| crystal | space group | theory | remark | magnetic moment [μB per atom] | expt. |
|---|---|---|---|---|---|
| manganese phosphorus trisulfide | #12 | revTPSS | it relaxed far from the starting structure; in its own antiferromagnetic order | 0.0 | - |
| bcc vanadium | - | LAK | in its own antiferromagnetic order | 0.0 | - |
| spinel iron chromium sulfide | #227 | HSE | - | 0.3 | saturation moment per atom 0.214 μB (spinel) |
| hexagonal Laves phase ScOs₂ | - | rVV10 | - | 0.0 | - |
| chromium monosilicide | #198 | vdW-DF2 | - | 0.3 | - |
| Fe₂Mo₃O₈ | #186 | r2SCAN+D3 | D3 may have made this false; in its own antiferromagnetic order | 0.0 | - |
| UO | Fm-3m | vdW-DF3-opt2 | - | 0.9 | - |
| cubic perovskite rubidium cobalt fluoride | - | PBE+D3 | in its own antiferromagnetic order | 0.0 | - |
| gadolinium gallium garnet | #230 | r²SCAN | in its own antiferromagnetic order | 0.0 | - |
| dichromium nitride | #162 | BLYP | in its own antiferromagnetic order | 0.0 | - |
| C40 niobium disilicide | #180 | BEEF-vdW | - | 0.0 | - |
| zircon-type ytterbium orthophosphate | - | BLYP | - | 0.2 | - |
| tricobalt tetroxide | #227 | BLYP | in its own antiferromagnetic order | 0.0 | - |
| CaFe₄Sb₁₂ | #204 | BEEF-vdW | - | 0.1 | - |
| C15 ZrV₂ | - | r2SCAN+D3 | in its own antiferromagnetic order | 0.0 | - |
| alpha-manganese molybdate | - | r2SCAN+D4 | in its own antiferromagnetic order | 0.0 | - |
| CsGdCdSe₃ | #63 | GGA-PBE | in its own antiferromagnetic order | 0.0 | - |
| CeRh₃ | #221 | PBE0 | - | 0.0 | - |
| C15b ZrNi₅ | - | rVV10 | - | 0.1 | - |
| Th3P4-type La₃Se₄ | - | revPBE | - | 0.0 | - |
| TiRh | #123 | GGA-PBEsol | - | 0.0 | - |
| barium nickel tantalate | #164 | HSE06+D3 | in its own antiferromagnetic order | 0.0 | - |
| NaCl-type cerium monosulfide | - | r2SCAN+D4 | in its own antiferromagnetic order | 0.0 | - |
| NiSO4 | Cmcm | r²SCAN | in its own antiferromagnetic order | 0.0 | - |
| kagome Fe₃Sn₂ | - | GGA-PBEsol | - | 1.2 | net moment 1.18 μB/atom (roughly, at 5 K) |
| VCo₃ | #194 | PBE+D3 | - | 0.0 | - |
| MgCr2O4 | Fd-3m | revTPSS | in its own antiferromagnetic order | 0.0 | - |
| BaFe2Se3 | Pnma | revPBE | in its own antiferromagnetic order | 0.0 | - |
| CeTe3 | Cmcm | HSE06+D3 | - | 0.2 | - |
| scheelite-type gadolinium lithium fluoride | - | r2SCAN+rVV10 | in its own antiferromagnetic order | 0.0 | - |
| braunite (Mn₇SiO₁₂) | - | B3LYP | - | 1.4 | - |
| higher manganese silicide Mn₁₅Si₂₆ | - | PBE0 | in its own antiferromagnetic order | 0.0 | - |